Simulation summary

## Mg<sub>4</sub>CdS<sub>5</sub> (I-4m2, No. 119)
r2SCAN meta-GGA results
crystal density: 2.65 g/cc
energy above the convex hull of competing phases: 27 meV per atom
atomisation energy per atom: 3.75 eV/atom

## TlBiSe<sub>2</sub> (Fd-3m, No. 227), (100) surface
r2SCAN+rVV10 results
ionization potential: 4.69 eV

## BiNbReO<sub>6</sub> (Pc, No. 7), (012) surface
r2SCAN meta-GGA results
surface energy per unit area: 0.78 J/m^2

## LaGeO2(PO4) (P21/c)
r2SCAN+rVV10 results
formation enthalpy: -2.70 eV/atom

## LaV<sub>2</sub>Sb<sub>3</sub>O<sub>14</sub> (R-3m, No. 166), ISPIN = 1
r2SCAN+U results
average volume per atom: 13.1 Å³ per atom

## α-PbO2-type SnO<sub>2</sub>
r2SCAN+rVV10 results
computed direct band gap: 2.13 eV
experiment: SnO2 (Pbcn): band gap 3.74 eV (film, optical transmission)

## TaOsC (P4/nmm), (110) surface
r2SCAN meta-GGA results
work function: 4.29 eV

## La<sub>2</sub>Th<sub>2</sub>Pu (R-3m, No. 166)
r2SCAN meta-GGA results
net spin moment: 1.34 μB/atom

## Ca<sub>4</sub>Nd<sub>4</sub>Cu<sub>3</sub>Al<sub>2</sub>O<sub>16</sub> (I4/mmm, No. 139)
r2SCAN linear response, Monte Carlo results
T_N (linear response): 296 K

## MgIn (I4<sub>1</sub>/a, No. 88), (310) surface
r2SCAN meta-GGA results
work function: 3.90 eV

## FeScTaO<sub>5</sub> (P2<sub>1</sub>/c, No. 14)
r2SCAN+U results
max. atomic moment: 3.40 μ_B
μ_0M_s: 0.00 T
FM stabilisation energy against the most favourable competing order: -11 meV per magnetic atom

## PbHg<sub>2</sub>F<sub>6</sub> (P321, No. 150)
r2SCAN meta-GGA results
net spin moment: 0.00 μB/atom

## MgSc2TiS6 (R-3)
HSE06 hybrid DFT results
computed direct band gap: 2.14 eV

## Al5BiP4 (Pmm2), no spin
r2SCAN+rVV10 results
crystal density: 3.58 g/cc
atomisation energy per atom: 4.06 eV/atom
total density of states (TDOS) at E<sub>F</sub>: 0.111 per eV per atom

## PbPd<sub>2</sub>TiO<sub>5</sub> (Cmmm, No. 65)
r2SCAN meta-GGA results
average volume per atom: 13.1 Å³ per atom

## FeBe3 (Pm-3m)
r2SCAN meta-GGA results
bulk modulus: 154 GPa